Simulation summary

Calculations on rhombohedral F$_3$In (R-3c, rhombohedral) (at the r²SCAN equilibrium geometry) with r2SCANh yield a theoretical minimum vertical gap between the valence and conduction bands of 6.20 eV. As measured, F3In (R-3c) has a band gap of 8.2 eV.
With G0W0@HSE06, we obtain for 2H-GaS (at the r2SCAN+rVV10 geometry) a theoretical minimum vertical gap between the valence and conduction bands of 3.33 eV. Experiment gives GaS (P63/mmc) a smallest direct gap of 3.05 eV (hexagonal).
With PBE0, we obtain for tetragonal Br$_6$TeTl$_2$ (P4/mnc, tetragonal) (at the r2SCAN+rVV10 geometry) a theoretical minimum vertical gap between the valence and conduction bands of 3.50 eV. As measured, it has an optical gap of 2.06 eV (optical).
With MS2, we obtain for tetragonal Bi$_2$O$_2$Se (I4/mmm, tetragonal) a theoretical minimum vertical gap between the valence and conduction bands of 1.57 eV.
Calculations on defect chalcopyrite CdIn$_2$Te$_4$ (I-4, tetragonal) (at the r2SCAN+rVV10 geometry) with PBE0 yield a theoretical minimum vertical gap between the valence and conduction bands of 2.26 eV. When it is measured, the smallest direct gap is 1.25 eV.
Calculations on triclinic K$_2$Mn(SO$_4$)$_2$·2H$_2$O (P-1, triclinic) (based on the r²SCAN + U crystal structure) with PBE0 yield a theoretical minimum vertical gap between the valence and conduction bands of 6.85 eV.
Calculations on orthorhombic IrS$_2$ (Pnma, orthorhombic) with LDA yield a theoretical minimum vertical gap between the valence and conduction bands of 0.59 eV. In experiments on it, the optical gap is 0.9 eV (orthorhombic, polycrystal, p-type).
Calculations on rhombohedral AsSe$_3$Tl$_3$ (R3m, rhombohedral) (at the r2SCAN+rVV10 geometry) with r2SCAN0 yield a theoretical minimum vertical gap between the valence and conduction bands of 1.82 eV. In the lab, it shows a band gap of 1.3 eV.
Calculations on carobbiite (FK) (at the r²SCAN equilibrium geometry) with evGW0 yield a theoretical minimum vertical gap between the valence and conduction bands of 11.23 eV. In the lab, it shows a band gap of 10.9 eV.
Calculations on orthorhombic Ba$_3$P$_4$S$_{16}$Tb$_2$ (Pbcn, orthorhombic) (at the r²SCAN equilibrium geometry) with DD-RSH-CAM (remark: 4f levels left out) yield a theoretical minimum vertical gap between the valence and conduction bands of 4.13 eV.
Calculations on monoclinic AsK$_3$S$_{11}$Ta$_2$ (Cc, monoclinic) with r2SCANh yield a theoretical minimum vertical gap between the valence and conduction bands of 2.83 eV. Experiment gives AsK3S11Ta2 (Cc) an optical gap of 2.21 eV (powder, electronic absorption spectroscopy).
With G0W0@r2SCAN, we obtain for monoclinic I$_6$Pb$_5$S$_2$ (C2/m, monoclinic) (at the r2SCAN+rVV10 geometry) a theoretical minimum vertical gap between the valence and conduction bands of 2.82 eV. Experiment gives it an optical gap of 2.0 eV (single crystal, 298 K, approximate value, reflectance).
Calculations on laurite (RuS$_2$) with r2SCAN0 yield a theoretical minimum vertical gap between the valence and conduction bands of 3.41 eV. As measured, RuS2 (Pa-3) has a smallest direct gap of 1.85 eV.
Calculations on olivine-type Cd2GeO4 (Pnma) with rev-vdW-DF2 yield a theoretical minimum vertical gap between the valence and conduction bands of 1.09 eV.
With HSE06+D3, we obtain for rock-salt CaSe (Fm-3m, cubic) a theoretical minimum vertical gap between the valence and conduction bands of 3.95 eV. As measured, CaSe (Fm-3m) has a smallest direct gap of 4.9 eV (NaCl type, single crystal, 2 K, direct gap at X point).
Calculations on orthorhombic BaHo$_2$O$_5$Zn (Pnma, orthorhombic) with HSE06+D3 (remark: 4f levels left out) yield a theoretical minimum vertical gap between the valence and conduction bands of 4.73 eV.
With r²SCAN, we obtain for chalcopyrite CuGaS$_2$ a theoretical minimum vertical gap between the valence and conduction bands of 1.25 eV. In experiments on CuGaS2 (I-42d), the band gap is 2.43 eV.
Calculations on sursassite (Al$_3$H$_3$Mn$_2$O$_{14}$Si$_3$) with HSE06+D3 (remark: D3 may have made this false) yield a theoretical minimum vertical gap between the valence and conduction bands of 5.21 eV.
With HSE06, we obtain for orthorhombic Ba$_5$In$_4$S$_7$Te$_4$ (Imm2, orthorhombic) (at the r2SCAN+rVV10 geometry) a theoretical minimum vertical gap between the valence and conduction bands of 2.05 eV. In the lab, it shows a band gap of 2.13 eV (optical absorption edge).
With HSE06, we obtain for chalcopyrite AlCuSe$_2$ (at the r²SCAN equilibrium geometry) a theoretical minimum vertical gap between the valence and conduction bands of 2.28 eV. In the lab, it shows a band gap of 2.67 eV (direct).
Calculations on orthorhombic GeLi$_4$S$_4$ (Pnma, orthorhombic) with PBE+D3 yield a theoretical minimum vertical gap between the valence and conduction bands of 2.47 eV. As measured, it has a band gap of 4.13 eV (orthorhombic).
With HISS, we obtain for tetragonal Cu$_2$Se$_4$SnZn (I-42m, tetragonal) (at the r²SCAN equilibrium geometry) a theoretical minimum vertical gap between the valence and conduction bands of 1.01 eV. Experiment gives Cu2Se4SnZn (I-4) a band gap of 1.0 eV.
With r²SCAN, we obtain for TmFeO3 (Pnma) (remark: 4f levels left out) a theoretical minimum vertical gap between the valence and conduction bands of 1.64 eV.
With r2SCAN+D3, we obtain for Cs2Hg6S7 (P42nm) a theoretical minimum vertical gap between the valence and conduction bands of 0.98 eV. Experimentally, it has a band gap of 1.65 eV.
With r2SCAN+U, we obtain for gaspéite (CNiO$_3$) a theoretical minimum vertical gap between the valence and conduction bands of 4.12 eV.
With r²SCAN, we obtain for tetragonal O$_5$S$_2$Sm$_2$Ti$_2$ (I4/mmm, tetragonal) (remark: 4f levels left out) a theoretical minimum vertical gap between the valence and conduction bands of 1.17 eV. In experiments on O5S2Sm2Ti2 (I4/mmm), the band gap is 2.13 eV.
With r2SCAN0, we obtain for orthorhombic CsCu$_2$I$_3$ (Cmcm, orthorhombic) a theoretical minimum vertical gap between the valence and conduction bands of 4.27 eV.
With HSE06, we obtain for sulvanite Cu$_3$S$_4$V (P-43m, cubic) a theoretical minimum vertical gap between the valence and conduction bands of 2.39 eV.
Calculations on monoclinic InKSe$_2$ (C2/c, monoclinic) with rev-vdW-DF2 yield a theoretical minimum vertical gap between the valence and conduction bands of 1.41 eV. In the lab, InKSe2 (C2/c) shows a band gap of 2.71 eV (film, UV/visible spectroscopy).
Calculations on orthorhombic Cs$_3$Cu$_2$I$_5$ (Pnma, orthorhombic) (at the r2SCAN+rVV10 geometry) with an optimally tuned hybrid with spin-orbit coupling yield a theoretical minimum vertical gap between the valence and conduction bands of 5.29 eV. In the lab, it shows an optical gap of 4.25 eV (as the lowest-energy peak, at 10 K, by photoluminescence excitation spectroscopy, on a single crystal).
With r2SCAN+D4, we obtain for Na3Li(SO4)2·6H2O (R3c) a theoretical minimum vertical gap between the valence and conduction bands of 5.99 eV.
With HISS, we obtain for Rb3Sb2Br9 (P-3m1) (on the r2SCAN+rVV10 structure) a theoretical minimum vertical gap between the valence and conduction bands of 2.54 eV. In the lab, Rb3Sb2Br9 (P-3m1) shows an optical gap of 2.48 eV (at an unstated temperature).